First-principles data

According to PET-MAD-S 1.6 (machine-learned potential), TiMoIr₃Co₃ (No. 115) (biaxially strained by +2% in the (001) plane) has a volume of 13 Å³ per atom.

As measured, MgS (Fm-3m) has a melting point of 2226 °C. According to r²SCAN, B4 MgS has a hole mass (harmonic mean over directions) of 0.709 m_e and a melting point of 1801 K.

At the LDA (VWN) level, Y$_{6}$ScGaN$_{8}$ (R$\bar{3}$m) shows a calculated band gap of 0.2 eV.

At the BLYP level, tetragonal InTe (I4/mcm) (-2.25% uniaxial strain along [110]) shows an energy relative to the unstrained cell of 1.347 meV/atom and a uniaxial stress, positive in tension of -0.448 GPa.

At the MACE-MPA-0 (machine-learned potential) level, V$_{3}$GaO$_{6}$ (R3) (remark: doubtful) shows an elastic constant C44 of 6.02 GPa, a Poisson's ratio (Hill average) of 0.347, a longitudinal speed of sound in a polycrystal of 4.971 km/s, a transverse speed of sound in a polycrystal of 2.408 km/s and an elastic Debye temperature of 282.0 K.

At the PBEsol level, Y2InN3 (C2/m) shows a formation energy of -1.2 eV per atom.

Experimentally, unstrained MnPS3 (monoclinic layered, antiferromagnetic, C2/m) has an ordered moment of 4.43 μB (for Mn, neutron powder diffraction). According to LDA, MnPS$_{3}$ (C2/m) (-4.5% strain along [100], no Poisson relaxation) has a largest spin moment on one atom of 3.930 μB.

At the r2SCAN+rVV10 level, ordered W$_{0.25}$Mo$_{0.75}$O$_{2}$ (P$\bar{6}$m2) (+2% axial strain in the [1$\bar{1}$00] direction) shows a hole mass (harmonic mean over directions) of 0.549 m_e.

According to rev-vdW-DF2, Ge$_{2}$SbGaTe$_{5}$ (P3m1) (+3% equibiaxial strain in (0001), other strain components zero) (remark: doubtful) has a density of states within about 0.2 eV of the Fermi level of 0.264 states/eV per atom.

At the r²SCAN level, ordered CdS$_{0.5}$Se$_{0.5}$ (Pmc2$_{1}$) shows an energy relative to the Cm order of -2.488 meV/atom.

According to PBEsol, a 2D slab of BiSbTe$_{3}$ (isotropic in-plane strain of +3.2%) has an electron affinity of 4.9 eV.

According to PBEsol+U, spinel Mg$_{2}$VO$_{4}$ (spin-restricted) (remark: doubtful: the average over energy may be far from the value at the Fermi level itself, and can even change the other way) has a density of states within about 0.4 eV of the Fermi level of 0.726 states/eV per atom.